First-principles data

B1 CaO by HSE06+BSE → refractive index at 589 nm with excitons 2.055 [experimental value: refractive index 1.837 (at 600 nm)]
NiAs-type MgSe by HSE06+BSE → refractive index at 589 nm with excitons 2.800 [experimental value: MgSe (phase not stated): refractive index 2.44 (at 589 nm)]